Vac(Mg)⁰ (site 1 of 3) in tetragonal CaMg₆O₈V [P4/mmm] (32-site supercell) was studied in HSE06 (remark: doubtful), where its calculated widest gap near the Fermi level equals 2.869 eV.
P substituting for In in wurtzite InN [P63mc] (1 in 24) was studied in HSE06, where its calculated widest gap near the Fermi level equals 0.542 eV and its calculated gap between filled and empty levels equals 0.000 eV. Experiment gives undoped InN (P63mc) a band gap of 0.68 eV (300 K, direct).
orthorhombic magnesium germanium nitride was studied in r²SCAN0, where its calculated widest gap near the Fermi level equals 5.192 eV and its calculated gap between filled and empty levels equals 5.192 eV. Experiment gives MgGeN2 (Pna21) a band gap of 4.28 eV (film, optical transmittance).
cubic AlVO₄ (aluminum vanadate) [F4̄3m] was studied in EV93, where its calculated widest gap near the Fermi level equals 3.480 eV and its calculated gap between filled and empty levels equals 3.480 eV.